Simulation summary

crystal, symmetry, method, result, measured
AlB2-type yttrium disilicide, -, GGA-PBEsol, V/N 18.6 A^3/atom, volume = 17.71 Å³/atom (diffraction)
HfPtS4, P2/m, GGA-PBEsol, hole effective mass (harmonic mean over directions) 0.552 m₀, -
AuBNI, "P3m1, trigonal", rev-vdW-DF2, "near-Fermi-level density of states (DOS, window half-width ≈ 0.2 eV) 0.260 states/eV per atom; Fermi velocity averaged over the Fermi surface 2.299 10⁵ m/s", -
MgCd4ZnS6, P3m1, GGA-PBEsol, me* 0.15 m₀, -